Simulation summary

We ran HSE06@PBE on Au2S (Pn-3m) (+1% biaxial strain in the (001) plane) and found that its calculated smallest direct gap is 2.537 eV.
When MgZnO2 (P-4m2) (+1.6% biaxial strain in the (100) plane) is calculated with GW (G0W0@PBE), the calculated smallest direct gap is 3.594 eV. In the lab, MgZnO2 (alloy, P63mc) shows a band gap of 4.5 eV (film).
We ran PBE0 on tetragonal Ga$_2$AlAs$_3$ (I$\bar{4}$m2) and found that its calculated smallest direct gap is 2.273 eV.
We ran GW (G0W0@PBE) on tetragonal ScAlN$_2$ (P$\bar{4}$m2) (-0.8% biaxial strain in the (001) plane) and found that its calculated smallest direct gap is 4.205 eV.
We ran GW (G0W0@PBE) on rock-salt calcium sulfide (+0.8% biaxial strain in the (111) plane) and found that its calculated smallest direct gap is 4.993 eV. In experiments on unstrained CaS (NaCl type, Fm-3m), the smallest direct gap is 5.34 eV (single crystal, 2 K, direct gap at X point).
We ran GW (G0W0@PBE) on wurtzite zinc oxide (P6$_3$mc) (+2% uniaxial strain along [0001]) and found that its calculated smallest direct gap is 1.759 eV. Experimentally, unstrained ZnO (adamantine, P63mc) has a band gap of 3.3 eV (300 K).
We ran HSE06@PBE on zinc-blende ZnS (F-43m) (+1% biaxial strain in the (001) plane) and found that its calculated smallest direct gap is 3.301 eV. Experiment gives unstrained ZnS (β, F-43m) a band gap of 3.6 eV (0 K).
We ran GW (G0W0@PBE) on tetragonal MgHgS$_2$ (P$\bar{4}$m2) (+1% biaxial strain in the (001) plane) and found that its calculated smallest direct gap is 1.973 eV.
When trigonal GaBNP (P3m1) (+3.6% biaxial strain in the (0001) plane) is calculated with DFT (PBE), the calculated smallest direct gap is 0.215 eV.
When rhombohedral NaNCSe (R3m) is calculated with r2SCAN meta-GGA, the calculated smallest direct gap is 3.840 eV.
When cubic aluminum arsenide (+3% uniaxial strain along [110], other dimensions held) is calculated with HSE06@PBE, the calculated smallest direct gap is 2.402 eV. In experiments on unstrained AlAs (F-43m), the smallest direct gap is 3.01 eV (300 K).
When tetragonal InBN$_2$ (P$\bar{4}$m2) is calculated with PBE0, the calculated smallest direct gap is 2.755 eV.
When wurtzite gallium nitride (-2.25% biaxial strain in the (0001) plane) is calculated with GW (G0W0@PBEsol), the calculated smallest direct gap is 3.273 eV. As measured, unstrained GaN (2H, P63mc) has a band gap of 3.4 eV.
When rhombohedral GaBP$_2$ (R3m) (+4.5% uniaxial strain along [11-20], other dimensions held) is calculated with DFT (PBE), the calculated smallest direct gap is 0.860 eV.
When zinc-blende cadmium selenide (+1.6% biaxial strain in the (001) plane, other dimensions held) is calculated with HSE06@PBE, the calculated smallest direct gap is 1.262 eV. Experimentally, unstrained CdSe (zincblende, F-43m) has a band gap of 1.7 eV (300 K).
We ran DFT-LDA on zinc-blende BeS (F-43m) and found that its calculated smallest direct gap is 5.487 eV.